DFT results

formula & space group & system & theory & remark & result & experimental value \\
\hline
Sr2Ir3CuGa4 & P-4m2 & neutral B interstitial, 30-atom cell, from the pure elements & PET-MAD-S 1.6 (machine-learned potential) & - & formation enthalpy 0.70 eV & - \\
indium gallium aluminum nitride InGa$_2$Al$_2$N$_5$ & Imm2, #44 & $\mathrm{Ga_{Al}}^{0}$ center, 30-atom simulation cell, with respect to the elemental phases & DFT-PBEsol & - & formation enthalpy 1.77 eV & - \\
EuBi$_2$O$_4$Cl & P4/mmm, #123 & $\mathrm{Se_{Cl}}$ center, 1 in every 4 substituted & DFT-r2SCAN & - & electronic DOS in a window of about ±0.4 eV centered on the Fermi energy 0.359 states/eV per atom; spin polarization P close to the Fermi level 76.90 %; total spin moment per cell 23.01 μB; maximum atom-resolved spin moment 5.860 μB & - \\
palladium gold antimonide Pd$_5$Au$_2$Sb & C2/m, #12 & - & DFT-r2SCAN & - & cell parameter a 5.840 Å; lattice parameter b 5.840 Å; cell parameter along the c axis 8.122 Å & - \\
Ba3La6CoCu2 & P-31m & - & AM05 & doubtful: it includes the strain energy of another functional's geometry & formation enthalpy 0.08 eV per atom & - \\
mercury molybdenum oxide Hg$_2$Mo$_2$O$_7$ & P2/c, #13 & $\mathrm{Pt_{Hg}}$ center, 1 in every 8 substituted & SOGGA11 & - & computed widest gap in the density of states around E$_F$ 1.471 eV; computed E$_{LUMO}$ − E$_{HOMO}$ 1.471 eV & - \\
Rh-Pt compound RhPt & P4/nmm, #129 & (101) surface, 10.2 Å slab & DFT-r2SCAN & - & computed band-gap energy 0.00 eV & - \\
mercury zinc selenide HgZnSe$_2$ & Pna2$_1$, #33 & (100) surface, 10.7 Å slab & DFT-PBEsol & - & electron affinity χ 4.63 eV & - \\
barium scandium titanium oxide Ba$_3$ScTi$_2$O$_9$ & P-3m1, #164 & $\mathrm{N_{i}}^{0}$ center, cell size N$_{atoms}$ = 30 & DFT-r2SCAN & - & largest host-atom relaxation distance 0.393 Å & - \\
Ag-Cu compound AgCu$_2$ & P3$_1$12, #151 & (11-20) surface, 8.4 Å slab & AM05 & - & electronic DOS in a window of about ±0.2 eV centered on the Fermi energy 0.263 states/eV per atom & - \\
Mg-Ga compound Mg$_2$Ga & P-62m, #189 & - & PBEsol+D3(BJ) & - & electronic DOS in a window of about ±0.2 eV centered on the Fermi energy 0.371 states/eV per atom & - \\
Mg-Rh-In compound Mg$_2$Rh$_3$In & Cmmm, #65 & - & OFR2 & - & electronic DOS in a window of about ±0.4 eV centered on the Fermi energy 0.512 states/eV per atom & - \\
barium indium vanadium fluoride BaInVF$_6$ & P3m1, #156 & - & DFT-r2SCAN & - & cell parameter a 5.806 Å; cell parameter along the c axis 4.631 Å & - \\
Cd$_2$SnSi$_2$O$_8$ & C2/m, #12 & - & HLE17 & - & computed widest gap in the density of states around E$_F$ 1.914 eV; computed E$_{LUMO}$ − E$_{HOMO}$ 1.914 eV & - \\
cadmium zinc telluride Cd$_4$ZnTe$_5$ & I-4, #82 & - & GAM & doubtful: it includes the strain energy of another functional's geometry & formation enthalpy -0.35 eV per atom & - \\
strontium niobium oxide Sr$_2$Nb$_2$O$_7$ & Cmc2$_1$, #36 & - & DFT-r2SCAN & - & cell parameter a 3.965 Å; lattice parameter b 26.90 Å; cell parameter along the c axis 5.737 Å; theoretical density 5.135 g/cc; average nearest-neighbor distance 2.013 Å; average bond length from Nb to its 6 closest atoms 2.014 Å & a = 3.933, b = 26.726, c = 5.683 Å (diffraction, on the paper's own axes), density 5.206 g/cm³ (from XRD lattice parameters) \\
Y$_4$PtSe$_2$S & P2/m, #10 & $\mathrm{Hf_{Y}}$ center (next to 2 Pt, 1 S and 3 Se), 1 in every 16 substituted & mBEEF & doubtful: it includes the strain energy of another functional's geometry & energy of substitution 1.42 eV & - \\
Hf$_4$In$_2$BN & P-3m1, #164 & - & DFT-HSE06 & - & computed band-gap energy 0.00 eV & - \\
Ca-Au-Sn compound Ca$_2$Au$_8$Sn & P-1, #2 & $\mathrm{In_{Au}}$ center (site 4 of 4), 1 in every 24 substituted & DFT-r2SCAN & - & electronic DOS in a window of about ±0.4 eV centered on the Fermi energy 0.322 states/eV per atom & - \\
Ir-In compound IrIn$_2$ & I4/mcm, #140 & (101) surface, 4.3 Å slab & DFT-r2SCAN & - & computed band-gap energy 0.00 eV & - \\
Cu$_2$SiTe$_3$ & Cc, #9 & - & DFT-PBEsol & - & formation enthalpy -0.04 eV per atom & - \\
lanthanum gold nitride LaAuN & P4/nmm, #129 & (100) surface, 7.3 Å slab & DFT-r2SCAN & - & surface energy σ 1.27 J m⁻² & - \\
yttrium indium vanadium oxide YInV$_2$O$_8$ & I-4m2, #119 & - & DFT-PBEsol & - & hole effective mass (harmonic mean over directions) 3.745 mₑ & - \\
V-Cu compound V$_3$Cu & Cmmm, #65 & (010) surface, 5.8 Å slab & DFT-PBEsol & - & surface energy σ 2.57 J m⁻² & - \\
Bi2In2Sb2Te9 & - & sheet & DFT-r2SCAN & - & electron affinity χ 4.74 eV & - \\
Ti-Ag compound TiAg$_2$ & P6/mmm, #191 & (10-11) surface, 11.1 Å slab & DFT-r2SCAN & - & computed band-gap energy 0.00 eV & - \\
Nb-Mo compound NbMo$_2$ & I4/mmm, #139 & (001) surface, 19.1 Å slab & DFT (LDA) & - & electronic DOS in a window of about ±0.2 eV centered on the Fermi energy 1.051 states/eV per atom & - \\
zinc hafnium nitride ZnHfN$_2$ & P3m1, #156 & $\mathrm{Ge_{N}}$ center (6-fold site), 1 in every 18 substituted & DD-RSH-CAM & - & total spin moment per cell 1 μB; maximum atom-resolved spin moment 0.321 μB & - \\
RbPO2H2 & Pnma & Cs substituting for Rb, 25% Cs & DFT-r2SCAN & - & computed widest gap in the density of states around E$_F$ 5.737 eV; computed E$_{LUMO}$ − E$_{HOMO}$ 5.737 eV & - \\
Sc-Ru-Pd compound Sc$_5$RuPd$_4$ & P4/mmm, #123 & - & vdW-DF-C09 & - & computed band-gap energy 0.00 eV & - \\
Cu5AlP & P4/mmm & neutral Al vacancy, 28-atom cell, from the pure elements & DFT (LDA) & doubtful: it includes the strain energy of another functional's geometry & formation enthalpy 2.34 eV & - \\
Cd$_2$Hg$_2$STe$_3$(11-20) surface & R3m, #160 & 9.0 Å slab & DFT-HSE06 & - & electron affinity χ 4.01 eV & - \\